DFT results

Q: What does r2SCAN meta-GGA give for BaZn in Pm3̄m, no. 221?
A: The strongest Raman line efficiency is 0 ×10⁻⁹ per cm per sr and the total Raman efficiency is 0 ×10⁻⁹ per cm per sr.

Q: What does r2SCAN meta-GGA give for cubic perovskite AgF₃Zn?
A: The strongest Raman line efficiency is 0 ×10⁻⁹ per cm per sr, the total Raman efficiency is 0 ×10⁻⁹ per cm per sr and the mean electronic permittivity is 2.85.

Task: estimate the r2SCAN meta-GGA result for L10 AuCu in P4/mmm, no. 123.
Answer: strongest Raman line efficiency 0 ×10⁻⁹ per cm per sr and total Raman efficiency 0 ×10⁻⁹ per cm per sr

Task: estimate the r2SCAN meta-GGA result for cubic perovskite BaNbO₃ in Pm3̄m, no. 221.
Answer: strongest Raman line efficiency 0 ×10⁻⁹ per cm per sr and total Raman efficiency 0 ×10⁻⁹ per cm per sr

Q: What does r2SCAN+rVV10 give for rock salt mercury telluride in Fm3̄m, no. 225?
A: The strongest Raman line efficiency is 0 ×10⁻⁹ per cm per sr and the total Raman efficiency is 0 ×10⁻⁹ per cm per sr.

Q: What does r2SCAN meta-GGA give for BRh₃Zr in Pm3̄m, no. 221?
A: The strongest Raman line efficiency is 0 ×10⁻⁹ per cm per sr and the total Raman efficiency is 0 ×10⁻⁹ per cm per sr.

Q: What does r2SCAN+rVV10 and r2SCAN give for rock salt lead telluride in Fm3̄m, no. 225?
A: The strongest Raman line efficiency is 0 ×10⁻⁹ per cm per sr, the total Raman efficiency is 0 ×10⁻⁹ per cm per sr and the mean electronic permittivity is 23.47.
As measured, it has an electronic permittivity of 32.8.

Task: estimate the r2SCAN+rVV10 result for CeP in Fm-3m.
Answer: strongest Raman line efficiency 0 ×10⁻⁹ per cm per sr and total Raman efficiency 0 ×10⁻⁹ per cm per sr